Simulation summary

Formula	Symmetry	System	Theory	Remark	Bulk modulus [GPa]	measured
YSc2InN4	Cm	-	PET-OMAD-S (machine-learned potential)	-	178	-
Hf3MoN4	Cmmm, #65	-	DFT (PBEsol)	-	295	-
MoZrN2	P4/mmm, #123	-	vdW-DF	-	251	-
TiMoCN	R3m, #160	-	MACE-MPA-0 (machine-learned potential)	-	253	-
TiTaCu6	Pmm2	-	PET-MAD-S 1.6 (machine-learned potential)	-	156	-
WSiC2	P63mc, #186	-	PET-OMat-S (machine-learned potential)	-	216	-
Zn2Cl3Br	P3m1	-	PBE+D3(BJ)	-	25	-
KAgO	I4/mmm	-	PET-OMAD-S (machine-learned potential)	-	31	-
ordered CdTe0.5S0.5	P4/mmm, #123	-	SevenNet-l3i5 (machine-learned potential)	-	62	-
CuScSSe	Pmm2, #25	-	PET-MAD-S 1.6 (machine-learned potential)	-	68	-
LuYO3	P3m1	-	DFT (PBEsol)	-	156	-
lanthanum monosulfide	Fm-3m, #225	same cell size and shape as LaSe	MACE-MPA-0 (machine-learned potential)	-	47	unstrained LaS (fcc, Fm-3m): bulk modulus = 83 GPa
alpha-thallium	-	-	r2SCAN+D3(BJ)	-	35	bulk modulus = 35.9 GPa (hcp)
ordered RuSi0.25Ge0.75	R3, #146	same cell size and shape as Co4SiGe3	DFT (PBEsol)	-	470	-
Mo4CoPtNi2	P4/mmm	-	MACE-MPA-0 (machine-learned potential)	-	258	-
YHg	Pm-3m, #221	-	PET-OMAD-S (machine-learned potential)	-	67	-
BaSrZrSnO6	P4/nmm	-	rigid-ion Morse (force field)	-	168	-
Ti2Al3C4	P63/mmc, #194	-	PET-MAD-S 1.6 (machine-learned potential)	-	174	-
Fe2CoNi	Pmm2, #25	-	EAM (force field)	doubtful: it relaxed to a cell whose proportions differ from the given one's by over 8%	158	-
half-Heusler niobium iron antimonide	-	-	r2SCAN+rVV10	-	182	-
HgMn3S2Te2	P3m1, #156	-	PET-OMat-S (machine-learned potential)	-	41	-
GeSi3	P-4m2	-	SevenNet-l3i5 (machine-learned potential)	-	86	-
iridium	-	-	DFT-LDA	-	406	bulk modulus = 355 GPa
TaMn2B6	P6/mmm, #191	-	MACE-MPA-0 (machine-learned potential)	-	240	-